First-principles data

* AsSc2Te in No. 166: r2SCAN+rVV10 volume per atom 22.7 A^3/atom
* vanadium oxide (VO) in No. 59: r²SCAN volume per atom 9.7 A^3/atom [observed: VO (Fm-3m): volume 8.57 Å³/atom (diffraction)]
* SrSi6N8 in Imm2: r²SCAN volume per atom 11.7 A^3/atom [observed: volume 11.64 Å³/atom (diffraction)]
* As3Se2 in No. 166: optB86b-vdW volume per atom 22.1 A^3/atom
* RbIO2F2 in Pca21: r2SCAN+rVV10 volume per atom 18.2 A^3/atom
* potassium vanadium oxide (K3V3O8) in No. 164: r²SCAN volume per atom 14.4 A^3/atom
* titanium nickel silicide (TiNi6Si) in No. 123: r²SCAN volume per atom 10.9 A^3/atom
* Mn7Pt9 intermetallic in No. 139: r²SCAN volume per atom 14.8 A^3/atom
* YSbO4 in P21/c: r²SCAN volume per atom 12.5 A^3/atom
* palladium thallium arsenide (Pd5TlAs) in No. 123: r²SCAN volume per atom 16.5 A^3/atom
* magnesium cadmium selenide (Mg4CdSe5) in No. 156: r2SCAN+rVV10 volume per atom 26.5 A^3/atom
* AgHgSbSe2 in No. 11: r2SCAN+rVV10 volume per atom 28.4 A^3/atom
* silver uranium fluoride (AgUF6) in No. 84: r2SCAN+U volume per atom 14.6 A^3/atom
* Ag2GeSrTe4 in No. 23: r²SCAN volume per atom 31.6 A^3/atom
* chalcopyrite GeP2Zn: r²SCAN volume per atom 19.9 A^3/atom [observed: volume 20.05 Å³/atom (diffraction)]
* GeN3P in No. 9: r²SCAN volume per atom 12.0 A^3/atom